Computed values

Sc6Te2S(100) surface (P2_1/c) by DFT-r2SCAN -> E_surf 0.87 J/m²
BaAgSeF (P4/nmm) by DFT-HSE06 -> theoretical VBM–CBM gap 2.27 eV
pyrite-type PbO2 by DFT-r2SCAN -> magnetic moment 0.00 μB/atom
LaRu2Al2B (P4/mmm) by anisotropic Eliashberg theory in r2SCAN -> r2SCAN superconducting critical temperature from the anisotropic Eliashberg equations with any spin–orbit coupling (SOC) correction applied 0.0 K
NaAlSe2 (I4/mcm) by AMSET without the carriers' screening of phonons (r2SCAN's bands fitted to HSE06's, with spin-orbit coupling) -> electron mobility at 600 K (AMSET) 30 cm2/V·s, maximum n-type power factor at 600 K (AMSET) 1.9 μW/(cm K²), n-type Seebeck coefficient S (10¹⁹ cm⁻³, 600 K, AMSET) -196 μV K⁻¹, maximum n-type thermoelectric figure of merit at 600 K for an assumed κL 0.10, AMSET electron mobility along the second-best axis at 600 K 30 cm2/V·s, polar optical phonon scattering rate of electrons in the pure crystal at 600 K 257.7 per ps
Sc2RuZn3(10-11) surface (R-3m) by DFT-r2SCAN -> E_surf 1.59 J/m²
chalcopyrite MgGeP2 by DFT-HSE06 -> κph(300 K) along a from HSE06 Boltzmann transport calculations 23.18 W/mK, lattice thermal conductivity along the b axis at 300 K from the Boltzmann transport equation with HSE06 23.18 W/mK, phonon thermal conductivity along c at 300 K from Boltzmann transport calculations with the HSE06 hybrid functional 26.34 W/mK, mean free path above which phonons carry half of the heat at 300 K (Boltzmann transport, HSE06) 209.1 nm, mean lattice contribution to the thermal conductivity at 300 K with all elements monoisotopic (Boltzmann equation, HSE06) 25.58 W/mK, τ_4ph⁻¹/τ_tot⁻¹ for heat-carrying phonons at T = 300 K (HSE06, Boltzmann equation) 6.3 %
rock-salt BaTe by DFT-r2SCAN -> lattice thermal conductivity κa at 300 K from r2SCAN BTE calculations 8.36 W/mK, component of the lattice thermal conductivity tensor along b at 300 K (DFT-r2SCAN, BTE) 8.36 W/mK, phonon thermal conductivity along the c axis at 300 K from r2SCAN Boltzmann transport calculations 8.36 W/mK, mean free path above which phonons carry half of the heat at 300 K (Boltzmann transport, r²SCAN) 38.3 nm, Tr(κL)/3 of the isotopically pure material at 300 K (BTE, r2SCAN functional) 8.58 W/mK, four-phonon contribution to the total scattering rate of heat-carrying phonons at 300 K (r2SCAN) 21.71 %
AgAlSnSe4 (I-4) by DFT-r2SCAN -> largest principal value of the r2SCAN BTE lattice thermal conductivity tensor at 300 K 2.13 W/mK
Sc3Mg4Al (Im-3m) by DFT-r2SCAN -> intermediate-to-maximum principal plasma frequency ratio 1, solar absorptivity of a planar surface 36 %, visible light transmittance of a film 10 nm thick 30 %, plasmonic quality factor −ε1/ε2 at 633 nm 0.33, reflectance at 633 nm 56 %, reflectance contrast between polarisations at 633 nm 0 points
InO (I4/mmm) by Boltzmann equation in r2SCAN -> wave-like tunneling fraction of the lattice thermal conductivity at 300 K from the Boltzmann transport equation with r2SCAN 1.23 %, anisotropy factor κ_lat(max)/κ_lat(min) at T = 300 K from the BTE with the r2SCAN meta-GGA 1.24, κ_lat along the lowest-conductivity axis (T = 300 K, BTE, r²SCAN) 20.35 W/mK, r2SCAN BTE mode-averaged phonon linewidth normalized by frequency at 300 K 1.85 %, r2SCAN direction-averaged lattice thermal conductivity κL at 300 K 23.5 W/mK
Sr-åkermanite (Sr2MgSi2O7) by DD-r2SCANH with spin-orbit coupling -> theoretical VBM–CBM gap 8.44 eV [experimental value: optical gap = 7.0 eV (roughly, between 10 K and room temperature, from the excitation spectra of Eu²⁺)]
ZrNbN (P4/nmm), (001) surface by DFT-PBEsol -> E_surf 1.89 J/m²
In3AsP2(010) surface (Cc) by r2SCAN+rVV10 -> E_surf 0.76 J/m²
Ba4In6O13(001) surface (Iba2) by DFT-r2SCAN (remark: perhaps lowered by a distortion) -> E_surf 1.06 J/m²
HgBiSb (R3m) by r2SCAN+rVV10 -> magnetic moment 0.00 μB/atom
alpha-CuGaO2 by DFT-HSE06 -> magnetic moment 0.00 μB/atom
CdAsP (I2_12_12_1) by r2SCAN+rVV10 -> magnetic moment 0.00 μB/atom
SrZn7O8 (P3m1) by r2SCAN with the gap of HSE06, with independent particles -> thin-film extinction coefficient (k) at λ = 532 nm 0.00, film refractive index at 532 nm 2.07
Sn6Te5 (C2/m) by r2SCAN+rVV10 -> E_form -0.12 eV/atom
Pd5AgP (P4/mmm) by DFT-r2SCAN -> mean imaginary relative permittivity ε″ due to interband transitions in the 800–2500 nm range 34.7, average C_abs/V of a small sphere in water (λ = 700–1350 nm) 5.1 μm² per μm³, average C_abs/V of a small sphere in water (λ = 400–700 nm) 17.7 μm² per μm³
Tb2MgTiO6 (P2_1/c) by an optimally tuned hybrid (remark: 4f levels left out) -> theoretical VBM–CBM gap 5.65 eV
Ca2Si2As3P (C2) by r2SCANh -> theoretical VBM–CBM gap 1.85 eV
SrV2O5 (Pmmn) by Boltzmann equation in r2SCAN+U (remark: without scattering by spins) -> κL,max/κL,min (r2SCAN+U, 300 K) 2.19, r2SCAN+U phonon thermal conductivity at 300 K in the direction of poorest heat conduction 4.57 W/mK, orientation-averaged phonon thermal conductivity at T = 300 K from r²SCAN+U Boltzmann transport calculations 7.23 W/mK
Cd3V2O8 (C2/m) by Boltzmann equation in the hybrid HSE06 -> proportion of lattice thermal conductivity due to interband phonon tunnelling at 300 K (Boltzmann transport, HSE06) 15.35 %, HSE06 Boltzmann-transport lattice thermal conductivity anisotropy (highest/lowest direction) at 300 K 1.37, HSE06-BTE phonon thermal conductivity at 300 K, minimised over all directions 2.13 W/mK, average frequency-normalised phonon broadening at 300 K at the HSE06 level 4.5 %, average lattice thermal conductivity at 300 K (HSE06) 2.49 W/mK
Na6Hf2O7 (C2/c) by DFT-r2SCAN -> shear elastic modulus 59 GPa, Young's modulus E 144 GPa
La2BiO5 (P2_1/c) by DFT-r2SCAN -> mean atomic volume 16.1 Å³ per atom
MgCd3Te4 (P-43m) by r2SCAN+rVV10 -> magnetic moment 0.00 μB/atom
Ag2MgSiTeSe3 (Cm) by DFT-r2SCAN -> largest principal value of the r2SCAN BTE lattice thermal conductivity tensor at 300 K 0.89 W/mK
α-Ta5Si3 by r2SCAN+rVV10 -> magnetic moment 0.00 μB/atom
Ta2Cr2C3 (R-3m), wavelength: 555, thickness: 200 by PBEsol, for the best-conducting or the mean polarisation (remark: above a zero of ε1 at 0.84 eV that is too damped to count) -> lowest plasmon energy (best-conducting or mean polarization) 11.83 eV
Ga2GeSe (I-42d) by r2SCAN+rVV10 -> shear elastic modulus 36 GPa, Young's modulus E 90 GPa